DFT results

Calculations on InCdLi2 (F-43m) with rSCAN yield a mean atomic volume of 19.0 Å³ per atom.
Calculations on ZnScAl2 (F-43m) with vdW-DF3-opt2 yield a theoretical band-gap energy of 0.00 eV.
Measurements on Ag (P63/mmc) find a volume of 18.04 Å³/atom (diffraction). With DFT-LDA, we obtain for 4H hexagonal Ag a mean atomic volume of 16.0 Å³ per atom.
With r2SCAN meta-GGA, we obtain for Au2InAsS4 (P1) (under an applied pressure of 6 GPa) a wavenumber of the lowest-lying optical phonon at the Brillouin zone centre (negative if imaginary) of 47.27 cm⁻¹.
Calculations on Ga2Au3Dy (P6/mmm) with MACE-MPA-0 (machine-learned potential) yield a Voigt–Reuss–Hill shear modulus of 27.81 GPa, an E_VRH of 75.69 GPa, a C11 of 117.0 GPa, a C12 of 65.48 GPa, a C13 of 74.37 GPa and a C33 of 170.0 GPa.
Calculations on Hf3S4Se2 (Cm) with r²SCAN+D3(BJ) (remark: doubtful) yield an electron effective mass m* of 0.59 m_0.
With HISS, we obtain for In4BSb5 (R3m) a N(E) within ~0.2 eV of EF of 0.035 states/eV per atom.
Calculations on InV4GeN2 (P-6m2) with PET-OMat-S (machine-learned potential) yield a formation energy per atom of -0.70 eV/atom.
With GGA-PBEsol, we obtain for NiCoTaHf (Amm2) a formation energy per atom of -0.36 eV/atom.
With SCAN+rVV10, we obtain for W2HfSi2C5 (P3m1) a formation energy per atom of 0.25 eV/atom.
Calculations on MnSbO2I (P21/m) with mTASK (remark: not the ground state) yield a hole effective mass (harmonic mean over directions) of 0.932 m_0 and a largest on-site spin moment of 4.629 μ_B.
Calculations on GaSb3Se4Te2 (R3m) (biaxially strained by +1.6% in the (0001) plane) with rVV10 (remark: without LO-TO splitting) yield a top zone-centre optical mode of 178 cm⁻¹.